{"compound": "Cr-Au compound CrAu2", "space_group": "I4/mmm", "system": "uniaxial ε_[001] = +2.4%, ε⊥ = 0", "method": "DFT (PBEsol)", "density of states N(E) averaged over approximately EF ± 0.4 eV [states/eV per atom]": 0.680, "largest local magnetic moment (spin contribution) [μB]": 3.387, "atomic orbital magnetic moment (most magnetic element) [μB]": -0.043, "E(ε) − E(0) [meV/atom]": 6.170, "σ (uniaxial, tension positive) [GPa]": 5.274}
{"compound": "Cr-Ni-Zn compound Cr2NiZn", "space_group": "P4/mmm", "method": "DFT-LDA", "density of states N(E) averaged over approximately EF ± 0.4 eV [states/eV per atom]": 0.801, "maximum zone-centre vibrational frequency of the computational cell [1/cm]": 309.5, "largest local magnetic moment (spin contribution) [μB]": 1.199, "E_MCA (positive: easy axis, negative: easy plane) [meV/atom]": -0.025, "magnetocrystalline anisotropy constant K (K > 0 for an easy axis) [MJ/m³]": -0.355, "atomic orbital magnetic moment (most magnetic element) [μB]": -0.003}
{"compound": "Hf-Ag-Au-Cu compound Hf4Ag3AuCu16", "space_group": "P-43m", "system": "at a pressure of 4.5 GPa", "method": "DFT (PBEsol)", "mean atomic volume [Å³ per atom]": 13}
{"compound": "lead tin cadmium telluride (PbSn2Cd2Te5)", "space_group": "I4mm", "method": "r2SCAN meta-GGA", "ΔHf [eV atom⁻¹]": -0.4}
{"compound": "Cd2Sn2PSb3", "space_group": "C2", "method": "TPSS", "theoretical Eg [eV]": 0.0}
{"compound": "Ag-Cu compound Ag5Cu4", "space_group": "I4/mmm", "method": "PET-OMat-S (machine-learned potential)", "remark": "without LO-TO splitting", "highest optical phonon frequency at Γ [1/cm]": 222}
{"compound": "barium bismuth oxide (Ba6Bi3O2)", "space_group": "I4/mmm", "method": "MACE-MPA-0 (machine-learned potential)", "ΔHf [eV atom⁻¹]": -1.6}
{"compound": "sodium aluminum tungsten oxide (NaAlW2O8)", "space_group": "P-3m1", "system": "lattice fixed to that of InAlW2O8", "method": "r2SCAN meta-GGA", "median photon energy hν for optical transitions [eV]": 8.682}
{"compound": "Ni-Pt-Cu compound Ni3Pt4Cu", "space_group": "P4/mmm", "system": "+1% strain applied along the [001] axis", "method": "DFT (PBEsol)", "a [Å]": 2.684, "unit-cell edge length c [Å]": 14.41, "ρ [g/cm^3]": 16.31, "average nearest-neighbor distance ⟨dNN⟩ [Å]": 2.609, "shortest center-to-vertex distance in the Pt coordination polyhedron [Å]": 2.598, "distance from Pt to its farthest first-shell neighbor [Å]": 2.684}
{"compound": "hafnium tantalum selenide (HfTaSe4)", "space_group": "P-3m1", "method": "r²SCAN+rVV10+SOC", "ΔHf [eV atom⁻¹]": -1.2}
{"compound": "HfPt2Se5Te", "space_group": "P3m1", "system": "+1.5% biaxial strain parallel to (0001)", "method": "MS-B86bl", "theoretical Eg [eV]": 0.0}
{"compound": "lanthanum zirconium oxide (La2Zr2O7)", "space_group": "Fd-3m", "method": "DFT-LDA", "remark": "doubtful", "directionally averaged hole effective mass (harmonic mean) [mₑ]": 0.794}
{"compound": "Ta-Ru-Co compound Ta2Ru7Co", "space_group": "P3m1", "method": "r2SCAN meta-GGA", "ΔHf [eV atom⁻¹]": 0.1}
{"compound": "SrCaS2O8", "space_group": "R-3", "system": "+0.8% strain applied along the [0001] axis", "method": "MVS", "theoretical lowest direct bandgap [eV]": 7.397}
{"compound": "tin sulfide (SnS2)", "system": "two-dimensional (2D) nanosheet", "method": "DFT (PBEsol)", "CBM depth below vacuum [eV]": 5.2}
{"compound": "nickel tantalum germanide (NiTa2Ge2)", "space_group": "C2/m", "method": "DFT (PBEsol)", "ΔHf [eV atom⁻¹]": -0.4}
{"compound": "Hf-Sc-Ir compound HfScIr2", "space_group": "P4_2/mmc", "method": "MS-B86bl", "remark": "doubtful: it includes the strain energy of another functional's geometry", "ΔHf [eV atom⁻¹]": -0.9}
{"compound": "Co-Ni-Ga compound Co2NiGa3", "space_group": "P4/mmm", "method": "LAK", "remark": "doubtful: it includes the strain energy of another functional's geometry", "ΔHf [eV atom⁻¹]": -0.1}
{"compound": "Co-Pt-Pd-Ni compound Co2PtPdNi4", "space_group": "Pmm2", "method": "rMS-RPBEl", "density of states N(E) averaged over approximately EF ± 0.2 eV [states/eV per atom]": 0.888, "spin polarization near the Fermi level [%]": -65.39, "largest local magnetic moment (spin contribution) [μB]": 2.016}
{"compound": "FeIn3", "space_group": "P42/mnm", "method": "DFT (PBEsol)", "ΔHf [eV atom⁻¹]": 0.0}
{"compound": "Sn2SSe3", "space_group": "P3m1", "system": "lattice fixed to that of Mo2SSe3", "method": "HSE06+D3(BJ)", "theoretical Eg [eV]": 0.0}
{"compound": "magnesium mercury zinc telluride (MgHg2Zn3Te6)", "space_group": "P3m1", "method": "HSE06 hybrid DFT", "mean atomic volume [Å³ per atom]": 32}
{"compound": "tungsten germanide (WGe2)", "space_group": "I4/mmm", "method": "PET-OMat-S (machine-learned potential)", "mean atomic volume [Å³ per atom]": 15}
{"compound": "InGaSSe", "space_group": "Pmn2_1", "system": "+2% biaxial strain parallel to (001)", "method": "r2SCAN meta-GGA", "distance from S to its farthest first-shell neighbor [Å]": 2.539, "relative change in the (001) interplanar spacing [%]": -0.605}
{"compound": "MgCu2-type TmAl2", "method": "DFT (PBEsol)", "largest local magnetic moment (spin contribution) [μB]": 1.290}
{"compound": "Ta3Co5", "space_group": "Cmmm", "system": "-3.6% uniaxial strain along [010]", "method": "r2SCAN meta-GGA", "a [Å]": 6.992, "cell parameter along the b axis [Å]": 7.514, "unit-cell edge length c [Å]": 3.890, "ρ [g/cm^3]": 13.61, "average nearest-neighbor distance ⟨dNN⟩ [Å]": 2.510, "shortest center-to-vertex distance in the Co coordination polyhedron [Å]": 2.483}
{"compound": "W", "space_group": "Fd-3m", "system": "+2.25% biaxial strain parallel to (001)", "method": "DFT (PBEsol)", "mean atomic volume [Å³ per atom]": 16, "observed": "unstrained W (Im-3m): volume 15.85 Å³/atom (298 K, diffraction)"}
{"compound": "Ga3AlN2As2", "space_group": "Pm", "method": "r2SCAN meta-GGA", "ρ [g/cm^3]": 5.293, "average nearest-neighbor distance ⟨dNN⟩ [Å]": 2.051, "a [Å]": 4.946, "cell parameter along the b axis [Å]": 3.593, "unit-cell edge length c [Å]": 7.310, "∠(a, c) of the conventional cell [degrees]": 90.22}
{"compound": "Pt-Ni compound PtNi", "space_group": "P2_13", "method": "r²SCAN+rVV10", "density of states N(E) averaged over approximately EF ± 0.2 eV [states/eV per atom]": 0.793, "spin polarization near the Fermi level [%]": -61.77, "largest local magnetic moment (spin contribution) [μB]": 1.008, "observed": "Ni0.5Pt0.5 (alloy, Fm-3m): ordered moment 0.28 μB (for Ni, magnetic diffuse neutron scattering)"}
{"compound": "Y4SiO8", "space_group": "C2/m", "system": "at a pressure of 6 GPa", "method": "DFT (PBEsol)", "remark": "doubtful", "directionally averaged hole effective mass (harmonic mean) [mₑ]": 3.323}
{"compound": "V-Ni compound V7Ni", "space_group": "I4/mmm", "method": "DFT (PBEsol)", "minimum optical phonon frequency ω_min at the Γ point (imaginary modes negative) [1/cm]": 162.1}
{"compound": "cesium lead bromide (CsPbBr3)", "space_group": "P4/mbm", "system": "+2.4% biaxial strain parallel to (001)", "method": "HSE06 hybrid DFT", "mean atomic volume [Å³ per atom]": 43, "observed": "unstrained CsPbBr3 (Pnma): volume 39.83 Å³/atom (diffraction)"}